First-principles data

Experimentally, LaAlO3 (R-3c) has a bulk modulus of 195.8 GPa (average of Carpenter et al.'s measured elastic constants). Within PBEsol, rhombohedral lanthanum aluminium oxide (remark: doubtful: the cell is unstable against strain in DFT) is found to have a bulk modulus of 199 GPa. Cs₂CuNiCl₆ (#164) was studied in PBEsol (remark: doubtful: the cell isn't fully relaxed), where its net magnetic moment equals 0.29 μB per atom. PbCN2 (P63/mmc) was studied in vdW-DF3-opt1, where its calculated band gap equals 0.49 eV. Within PBEsol, Hf2Pt2Co2ZnGa (P-4m2) (at 1.5 GPa) is found to have a net magnetic moment of 0.27 μB per atom. Ta₄CrFe₃ (#139) (I4/mmm atomic arrangement with 50% mixed pairs) was studied in PBEsol+DMFT, where its largest lasting moment of a d shell in the paramagnet equals 0.791 μB, its largest instantaneous moment of a d shell equals 1.824 μB and its mass enhancement of the quasiparticles equals 1.839. Measurements on Xe (solid, Fm-3m) at ambient pressure find a refractive index of 1.485 (at 589 nm, 80 K). Xe (xenon) (#229) (pressurized to 1.5 GPa) was studied in r2SCAN+D4, where its onset of strong absorption (10 per μm) equals 7.855 eV, its reflectance at 589 nm equals 5.901 %, its refractive index at 589 nm equals 1.642, its extinction coefficient at 589 nm equals 0.000, its refractive index at 193 nm equals 1.925 and its extinction coefficient at 193 nm equals 0.000. MgPt₂Al (#123) was studied in PBEsol, where its bulk modulus equals 160 GPa. Within PET-OMat-S (machine-learned potential), MgPb3Se2Te2 (R3m) is found to have a lowest optical phonon at the zone centre (negative if imaginary) of 33.46 cm⁻¹. Ga7AlTe2Se6 (P3m1) (+1% uniaxial strain along [1-100]) was studied in rev-vdW-DF2, where its volume equals 26.5 Å³ per atom. ordered In₀.₂₅Ga₀.₅Al₀.₂₅P (#111) was studied in HSE06, where its formation energy equals -0.50 eV per atom. Zr₅BSn₃ (#193) (+1% [11̄00] uniaxial strain) was studied in r2SCAN, where its mean transverse strain equals -0.224 %. HgBeS₂ (#160) was studied in r2SCAN, where its mean electron effective mass equals 0.17 electron masses.